Calculated properties

Mg2CdSn2S5 (I4/mmm)
functional: PET-OMat-S (machine-learned potential)
remark: without LO-TO splitting
maximum zone-center phonon frequency (no LO-TO splitting): 299 cm-1

Mg2TiGeO6 (R3)
functional: MACE-MPA-0 (machine-learned potential)
ΔH_f: -2.67 eV atom⁻¹

TiSnS4, 2D form, keeping the ZrSnS4 lattice
functional: rVV10
ionization potential (IP): 6.73 eV

HgPtSb (P4/nmm), at 1.5 GPa
functional: DFT-PBE
a: 4.017 Å
lattice constant c: 7.813 Å
mass density: 13.63 g cm⁻³
average nearest-neighbor distance: 2.724 Å
average distance from the Sb site to its first coordination shell: 2.666 Å

ScNbFe4 (F-43m)
functional: SevenNet-0 (machine-learned potential)
G_H: 53.13 GPa
modulus of elasticity (Hill average): 144.0 GPa
elastic stiffness coefficient c11: 218.3 GPa
elastic stiffness coefficient c12: 139.9 GPa
elastic stiffness coefficient c44: 65.10 GPa
ν (Hill average): 0.355

Sc2InAl2N5 (Immm), uniaxial strain ∥ [100]: +1.5%
functional: DFT-PBEsol
calculated minimum direct energy gap: 1.639 eV

α-quartz SiO2 (P3121), uniaxial strain ∥ [0001]: -1%
functional: DFT-PBE
atomic volume: 12.5 Å^3/atom
measured: unstrained SiO2 (P3121): volume 12.58 Å³/atom (diffraction)

CdHg4ZnSe6 (Cm)
functional: PET-OMat-S (machine-learned potential)
ΔH_f: -0.34 eV atom⁻¹

PbSi5C6 (P3m1)
functional: GW (G0W0 from PBEsol)
calculated band gap: 0.88 eV

MnP-type NiSi (Pnma), +2.4% uniaxial strain along [001]
functional: DFT-r2SCAN
wavenumber of the lowest-lying optical phonon at the Brillouin zone centre (negative if imaginary): 157.6 cm-1

CrSO4 (Pnma)
functional: PBE+U
largest local spin magnetic moment μ_spin: 3.780 μB

SrRuO3 (I4/mcm), +1% uniaxial strain along [001]
functional: DFT-PBE
mean density of states in a window of roughly ±0.2 eV centred on E_F: 0.440 states/eV per atom
spin polarization P close to the Fermi level: -33.63 %
largest local spin magnetic moment μ_spin: 1.303 μB
strain energy per atom: 0.854 meV per atom
uniaxial normal stress (compression negative): 2.124 GPa
measured: unstrained SrRuO3 (perovskite, Pnma): ordered moment 1.4 μB (for Ru, neutron diffraction)

SiGeO4 (P21), +3% biaxial strain in the (001) plane, other dimensions held
functional: DFT-PBE
average nearest-neighbor distance: 1.649 Å
min. Si–1NN distance: 1.619 Å
longest Si bond length in the first coordination shell: 1.639 Å

Fe2RuPd (Pmmm)
functional: DFT (LDA)
magnetization M: 0.97 μ_B/atom

TaVO5 (I4mm), keeping the TaNbO5 lattice
functional: DFT-r2SCAN
average nearest-neighbor distance: 1.868 Å
mean bond length between the V site and its 5 nearest neighbours: 1.859 Å

ordered Ba0.5Ca0.5Si2 (P-3m1), keeping the BaSrSi4 lattice
functional: DFT-PBE
mean density of states in a window of roughly ±0.2 eV centred on E_F: 0.229 states/eV per atom

18H-SiC (P3m1), -1% biaxial strain in the (11-20) plane
functional: PET-MAD-S 1.6 (machine-learned potential)
strain energy per atom: 3.302 meV per atom
mean in-plane stress σ_∥ (positive = tensile): -5.169 GPa

Re2Zn (I4/mmm)
functional: DFT-PBEsol
ΔH_f: 0.12 eV atom⁻¹

YNiO3 (R-3c)
functional: DFT-PBE
mean density of states in a window of roughly ±0.2 eV centred on E_F: 0.388 states/eV per atom

Mg2TiSiO6 (R-3), R-3 order with 0% unlike pairs
functional: SevenNet-0 (machine-learned potential)
total energy with respect to the R3-ordered phase: -7.925 meV per atom

WMoSe2Te2 (P-6m2)
functional: GLLB-SC
CBM effective mass: 0.66 m_e

Ta5HfC3Si3 (Cm)
functional: SevenNet-0 (machine-learned potential)
atomic volume: 14.3 Å^3/atom

AuInSe2 (P3m1)
functional: DFT-r2SCAN
remark: doubtful
average v_F: 3.961 10⁵ m/s

Ti2CoNi3Si6 (Amm2)
functional: DFT-r2SCAN
calculated band gap: 0.00 eV